DFT results

compound & symmetry & functional & remark & bulk modulus [GPa] & expt. \\
\hline
NbAgCu$_4$ & No. 216 & HISS & - & 153 & - \\
In2TiF6 & P-3m1 & PET-MAD-S 1.6 (machine-learned potential) & doubtful: the cell is unstable against strain in DFT & 40 & - \\
TaIr$_7$ & No. 225 & GFN1-xTB (tight binding) & - & 237 & - \\
CsV2S2O & P4/mmm & MACE-MPA-0 (machine-learned potential) & - & 34 & - \\
AgCu2Sn4 & R-3m & GGA-PBEsol & - & 79 & - \\
magnesium titanium trioxide & No. 63 & GGA-PBEsol & - & 180 & MgTiO3 (R-3): bulk modulus 161 GPa (single crystal, high-pressure single-crystal X-ray diffraction) \\
Mo2Co3 & R-3m & EAM (force field) & - & 160 & - \\
Ta$_4$V$_2$MnFe & No. 123 & SevenNet-0 (machine-learned potential) & - & 224 & - \\
PtCu3Al4 & Im-3m & HSE06 hybrid DFT & - & 144 & - \\
CdBe$_3$S$_3$Se & No. 25 & PET-OMat-S (machine-learned potential) & - & 75 & - \\
ScGa$_2$AlN$_4$ & No. 25 & PET-OMat-S (machine-learned potential) & - & 160 & - \\
LiVPtCd & No. 216 & DFT-LDA & - & 155 & - \\
Ti$_3$V$_3$MoCo & No. 148 & MACE-MPA-0 (machine-learned potential) & - & 125 & - \\
InAl4P2As3 & I-4m2 & GGA-PBEsol & - & 74 & - \\
Nb4O5 & I4/m & MACE-MPA-0 (machine-learned potential) & - & 194 & - \\
SnGe$_{11}$ & No. 21 & GFN1-xTB (tight binding) & - & 70 & - \\
Au$_2$CuIn & No. 59 & PET-OMAD-S (machine-learned potential) & - & 108 & - \\
V3Nb2Al & P4/mmm & GGA-PBEsol & - & 170 & - \\
Zr4CrS4 & I4/m & MACE-MPA-0 (machine-learned potential) & - & 99 & - \\
NiAs-type PtSn & No. 194 & GGA-PBEsol & - & 148 & - \\
Tl$_2$Cu$_2$ZrSe$_4$ & No. 12 & SevenNet-0 (machine-learned potential) & - & 20 & - \\
Ag$_3$TeS$_3$F & No. 160 & GGA-PBEsol & - & 41 & - \\
MnNiSn & No. 194 & GGA-PBEsol & - & 130 & - \\
ZrRuCo$_4$ & No. 216 & SevenNet-0 (machine-learned potential) & - & 182 & - \\
InPS$_3$Se & No. 1 & r2SCAN meta-GGA & - & 22 & - \\
LaCuO$_3$ & No. 221 & GGA-PBEsol & - & 193 & - \\
Ti$_2$RuNiBi$_2$ & No. 122 & GGA-PBEsol & - & 132 & - \\
ScHfGa$_4$ & No. 216 & GGA-PBEsol & - & 111 & - \\
AgIn3P2Se2 & P-4m2 & MACE-MPA-0 (machine-learned potential) & - & 51 & - \\
Lu$_3$O$_4$Br & No. 123 & r2SCAN meta-GGA & doubtful: the cell is unstable against strain in DFT & 66 & - \\
CsLi$_2$Cl$_3$ & No. 115 & SevenNet-0 (machine-learned potential) & - & 21 & - \\
MoSn$_2$ & No. 70 & r2SCAN meta-GGA & - & 126 & - \\